Calculated properties

Pb₄CdSnTe₆ in No. 164, In dopant on a Pb site (site 2 of 2), 1/12 substitution / LDA (remark: doubtful) / M_tot per cell 0.146 μ_B / max. atomic spin moment m_s 0.018 μ_B
VCoSi in No. 216 / r²SCAN / mean atomic volume 13.0 A^3/atom; vs experimental value: VCoSi (Pnma): volume 12.23 Å³/atom (293 K, diffraction)
CuPt-ordered InGaP₂(11-20) surface, d_slab = 6.0 Å / LDA (remark: doubtful: it includes the strain energy of another functional's geometry) / surface formation energy 0.87 J m-2
zirconium nitride(10-10) surface in No. 194, d_slab = 11.0 Å / GGA-PBE (remark: doubtful: it includes the strain energy of another functional's geometry) / surface formation energy 2.06 J m-2
Si6CN7 in P1, middle pair / PBEsol0 (remark: doubtful) / M_tot per cell 2 μ_B
Nb₂Cd₃Sb₄ in No. 215 / r²SCAN / formation enthalpy 0.20 eV/atom
Al₅PAs₃Sb in No. 160, Se dopant on an As site (site 3 of 3), 1/12 substitution / GGA-PBE / cell parameter a 4.104 Å / lattice constant c 49.95 Å / mean distance between the dopant and its 4 nearest neighbours 2.587 Å / change in cell volume per atom 0.210 %
Au₂InGa₂(0001) surface in No. 194, d_slab = 13.2 Å / r²SCAN (remark: doubtful) / near-Fermi-level density of states (DOS, window half-width ≈ 0.2 eV) 0.395 states/eV per atom
Ba4Se3S5 in P1, Cl substituting for S (site 4 of 5), 1 in 15 / r²SCAN+rVV10 (remark: doubtful: it includes the strain energy of another functional's geometry) / substitutional energy -0.99 eV
HfZrO4, (001) film, about 8 Å thick ({101} on the underlying tetragonal axes), with S for the outermost O / HSE06@PBE / ionization energy 7.59 eV
L21-TiNi₂Al / GGA-PBEsol / near-Fermi-level density of states (DOS, window half-width ≈ 0.2 eV) 0.873 states/eV per atom / avg. Fermi velocity v_F 3.047 10⁵ m/s
aluminum arsenide(110) surface, d_slab = 18.1 Å / GGA-PBE / electron affinity (EA) 4.20 eV; vs experimental value: AlAs (zincblende, F-43m): electron affinity 3.5 eV (298 K)
1T-HfS2 in P-3m1, sheet, 2 layers / PBE+D3(BJ) / cleavage energy E_cl 0.41 J m-2
CdZn₄Te₅(11-20) surface in No. 160, d_slab = 6.5 Å / GGA-PBEsol / surface formation energy 0.33 J m-2
In₂GaPAs₂(11-20) surface in No. 156, d_slab = 8.4 Å / GGA-PBEsol (remark: doubtful: it includes the strain energy of another functional's geometry) / surface formation energy 0.58 J m-2
GaAl3O6 in R3, Sn substituting for Al (site 1 of 3), 1 in 12 / r²SCAN / theoretical width of the largest electronic gap close to E_F 3.899 eV / theoretical energy gap between occupied and unoccupied states 0.049 eV; vs experimental value: GaAl3O6 (alloy, R-3c): band gap 7.88 eV (film, XPS energy-loss onset)
Zn2SSe in R3m, (11-20) surface, 7.9 Å film / r²SCAN (remark: doubtful: it includes the strain energy of another functional's geometry) / surface formation energy 0.45 J m-2
In5GaTe2Se4 in Cm, sheet, 2 layers / PBE+D3(BJ) / electron band mass 0.14 m₀
molybdenum(001) surface, d_slab = 9.5 Å / GGA-PBE / surface formation energy 3.17 J m-2; vs experimental value: Mo (bcc, Im-3m): mean surface energy 2.2 J/m²
Sn₃Si₂GeO₁₂ in No. 3 / HSE03 (remark: doubtful: it includes the strain energy of another functional's geometry) / enthalpy of mixing ΔH_mix from the P2 end members SnSiO₄ and SnGeO₄ -5.194 meV/atom
NbMoAs₄(100) surface in No. 12, d_slab = 16.8 Å / GGA-PBE / surface formation energy 0.19 J m-2
TeSe in No. 3, neutral Se vacancy (next to 1 Se and 1 Te), Se-rich limit, 24-atom supercell / r²SCAN+D3(BJ) (remark: doubtful) / defect formation energy 1.13 eV
In₅AlN₆ in No. 146, neutral N vacancy (site 4 of 4), 24-atom supercell, elemental reference states / GGA-PBE (remark: doubtful: it includes the strain energy of another functional's geometry) / defect formation energy 1.01 eV
In₃P₂Sb(010) surface in No. 44, d_slab = 19.3 Å / GGA-PBEsol / electron affinity (EA) 4.28 eV
alpha-PbO2-type tin dioxide, In dopant on a Sn site, 1/8 substitution / MACE-MPA-0 (machine-learned potential) / substitutional energy 1.28 eV
In₃GaAs₄ in No. 215 / GGA-PBE / cell parameter a 6.081 Å
SiGe in No. 119, In dopant on a Si site (next to 2 Ge and 2 Si), 1/15 substitution / r²SCAN / cell parameter a 3.957 Å / lattice constant c 16.69 Å / mean distance between the dopant and its 4 nearest neighbours 2.566 Å / change in cell volume per atom 1.997 %
PZT 50/50 in No. 225 / GGA-PBE / mean atomic volume 13.6 A^3/atom
MgZnSe₂, thin (11-20)-oriented layer, slab thickness ca. 8 Å, Miller indices {110} referred to the underlying cubic lattice / HSE06+D3(BJ)-ATM / electron affinity (EA) 3.29 eV
O3-type sodium cobalt oxide, neutral Na vacancy, 28-atom simulation cell / GGA-PBEsol / theoretical width of the largest electronic gap close to E_F 0.741 eV / theoretical energy gap between occupied and unoccupied states 0.000 eV
YBa₂Cu₃O₇ in No. 47, In dopant on a Cu site (5-fold site), 16.7% In doping / r²SCAN / cell parameter a 3.855 Å / lattice parameter b 3.940 Å / lattice constant c 11.76 Å / mean distance between the dopant and its 5 nearest neighbours 2.080 Å / change in cell volume per atom 3.912 %
ZrV₂CN₂ in No. 156 / PET-OMat-S (machine-learned potential) / mean atomic volume 10.1 A^3/atom